Formula  Space group  Case  Theory  Result  measured
Cd2MgS3  Imm2  -  hybrid DFT (HSE06)  high-frequency dielectric constant ε∞ 4.61; n 2.15; birefringence δ 0.007; below-bandgap Fresnel reflectance 0.133; electronic polarisability 19.1 Å³ per formula unit  -
BaCsPS4  Pnma  -  r2SCAN+rVV10  average phonon frequency of the Cs atoms 55 cm⁻¹; average phonon frequency of the Ba atoms 83 cm⁻¹; average phonon frequency of the P atoms 413 cm⁻¹; average phonon frequency of the S atoms 227 cm⁻¹  -
BaCu2O2  I41/amd  holes  r2SCAN + SOC  S (300 K, doping 1e+18 cm⁻³) 561 uV/K; S (300 K, doping 1e+19 cm⁻³) 364 uV/K; S (300 K, doping 1e+20 cm⁻³) 183 uV/K; S (300 K, doping 1e+21 cm⁻³) 67 uV/K  -
BaCa2Se3  P-3m1  -  r2SCAN and r2SCAN+rVV10  highest polar LO phonon frequency 249 cm⁻¹  -
LaCr3(BO3)4 (lanthanum chromium borate)  R32  -  hybrid DFT (HSE06)  high-frequency dielectric constant ε∞ 3.74; n 1.93; birefringence δ 0.094; below-bandgap Fresnel reflectance 0.101; electronic polarisability 22.8 Å³ per formula unit  -
alpha′-aluminum hydride  -  -  DFT (r2SCAN)  V/N 9.8 Å³ per atom  AlH3 (Pnnm): volume 9.52 Å³/atom (293 K, diffraction)
Ni4O9Ta2  P-3c1  temp. 300 K  r2SCAN+U  cubic anharmonic force as a percentage of the harmonic force at classical thermal displacements 16; % of heat-carrying phonon scattering from 4ph processes 5; tunnelling contribution as a percentage of thermal conductivity 5  -
LaTaO4 (lanthanum tantalate)  I41/a  -  DFT (r2SCAN)  frequency ω of the strongest infrared-active mode 648 cm⁻¹; infrared intensity IIR of the strongest IR-active phonon 2780 km/mol; IR intensity summed over all modes 5728 km/mol; highest polar LO phonon frequency 806 cm⁻¹  -
AsMgNa  P4/nmm  -  DFT (r2SCAN)  static dielectric constant ε0 15.9  -
HoSF  P4/nmm  at 300 K  DFT (r2SCAN)  lattice component of thermal conductivity (κl) 5.1 W m⁻¹ K⁻¹; phonon thermal conductivity of the isotopically pure crystal 5.1 W m⁻¹ K⁻¹; lattice thermal conductivity at a grain size of 100 nm 3.6 W m⁻¹ K⁻¹; phonon thermal diffusivity 2.2 mm²/s; heat capacity at constant volume (Cv) 2.35 MJ/(m³ K); Cv-weighted anharmonic phonon linewidth as % of frequency 2.5  -
Ba2Nb2O7  Cmc21  -  DFT (r2SCAN)  largest electro-optic tensor element rij 43.0 pm/V; max. electro-optic FOM (n³r) 419 pm/V; largest electro-optic n³r normalised to the permittivity along the field 6.07 pm/V  -
CaNb2O4  Pbcm  holes  HSE06 + SOC  S (600 K, doping 1e+18 cm⁻³) 534 uV/K; S (600 K, doping 1e+19 cm⁻³) 338 uV/K; S (600 K, doping 1e+20 cm⁻³) 157 uV/K; S (600 K, doping 1e+21 cm⁻³) 48 uV/K  -